Calculations on BeLiSb in No. 186 with HSE yield a calculated energy gap of 1.34 eV.
With HSE, we obtain for MgS<sub>3</sub>Zn<sub>2</sub> in No. 44 a calculated energy gap of 3.74 eV.
With HSE, we obtain for O<sub>3</sub>RaSi in No. 194 a calculated energy gap of 6.26 eV.
Calculations on HgZnGeS4 in I-4 with r2SCAN+rVV10 yield a calculated energy gap of 2.17 eV.
Calculations on AgBiO<sub>2</sub> in No. 29 with HSE06+D3 yield a calculated energy gap of 2.13 eV.
With r²SCAN, we obtain for Ba<sub>2</sub>Ge<sub>3</sub>Hf<sub>2</sub>O<sub>12</sub> in No. 4 a calculated energy gap of 4.79 eV.
With HSE, we obtain for ordered Mg<sub>0.5</sub>Cd<sub>0.5</sub>Sb<sub>2</sub> in No. 22 a calculated energy gap of 1.01 eV.
With r2SCANh, we obtain for CsGe<sub>3</sub>Hf<sub>3</sub>O<sub>16</sub>Rb<sub>2</sub>Ta in No. 8 a calculated energy gap of 5.36 eV.
Calculations on Zr3Al3N in Fd-3m with r²SCAN yield a calculated energy gap of 0.00 eV.
Calculations on NdNOF4 in P21/m with HSE (remark: 4f levels left out) yield a calculated energy gap of 4.90 eV.
Calculations on Mg2Hf2(CN2)3N2 in R-3m with r²SCAN yield a calculated energy gap of 3.02 eV.
Calculations on Be<sub>2</sub>Se<sub>4</sub>Si in No. 82 with r²SCAN yield a calculated energy gap of 2.38 eV.
Calculations on Rb5CuAs2 in P63/mmc with HSE06 with spin-orbit coupling yield a calculated energy gap of 0.68 eV.
With r²SCAN, we obtain for Al<sub>3</sub>Mg in No. 221 a calculated energy gap of 0.00 eV.
Calculations on ordered Hf<sub>0.5</sub>Ti<sub>0.5</sub>O<sub>2</sub> in No. 14 with HSE yield a calculated energy gap of 3.74 eV. Measurements on Hf0.5Ti0.5O2 (orthorhombic, Pbcn) find an optical gap of 3.42 eV (film, as deposited, indirect allowed transition, XPS Hf:Ti 0.48:0.52, optical absorption).
With HSE, we obtain for GeSe<sub>3</sub>Si in No. 12 a calculated energy gap of 1.54 eV.
Calculations on AsCNb<sub>2</sub> MAX phase in No. 194 with r²SCAN yield a calculated energy gap of 0.00 eV. When AsCNb2 (P63/mmc) is measured, the band gap is 0 eV (a metal, no gap).
With HSE, we obtain for Mg<sub>3</sub>Na<sub>3</sub>Sc<sub>3</sub>Se<sub>8</sub>Te in No. 8 a calculated energy gap of 2.31 eV.
Calculations on KMgAlAs2 in P21/c with HSE yield a calculated energy gap of 2.23 eV.
With HSE, we obtain for Cs2PdTe in Cmcm a calculated energy gap of 2.06 eV.
Calculations on Ba<sub>4</sub>FN<sub>8</sub>RbZr<sub>4</sub> in No. 139 with HSE yield a calculated energy gap of 2.11 eV.
Calculations on B<sub>2</sub>BeN<sub>2</sub> in No. 156 with HSE yield a calculated energy gap of 2.08 eV.
Calculations on BeCd<sub>2</sub>S<sub>4</sub>Zn in No. 82 with G0W0 with spin-orbit coupling yield a calculated energy gap of 3.47 eV.
Calculations on Y4CoSc3W4O24 in Cc with HSE yield a calculated energy gap of 3.88 eV.
With HSE, we obtain for CuHMgO<sub>5</sub>V in No. 19 a calculated energy gap of 3.83 eV.
Calculations on ordered Mg<sub>0.5</sub>Cd<sub>0.5</sub>S in No. 156 with HSE yield a calculated energy gap of 2.64 eV.
With HSE, we obtain for As<sub>7</sub>GeSi<sub>8</sub> in No. 164 a calculated energy gap of 1.02 eV.
With HSE, we obtain for Be<sub>2</sub>Li<sub>2</sub>S<sub>5</sub>Si in No. 1 a calculated energy gap of 4.04 eV.
With DFT-LDA, we obtain for TiIrBe2 in Fm-3m a calculated energy gap of 0.00 eV.
Calculations on Fe<sub>3</sub>Mg<sub>2</sub>N<sub>8</sub>Si<sub>3</sub> in No. 5 with r²SCAN yield a calculated energy gap of 0.00 eV.
Calculations on Ca<sub>4</sub>CoHf<sub>5</sub>O<sub>28</sub>TaTi<sub>5</sub> in No. 1 with HSE yield a calculated energy gap of 4.18 eV.
With r2SCANh, we obtain for F<sub>2</sub>KNbO<sub>2</sub> in No. 57 a calculated energy gap of 3.78 eV.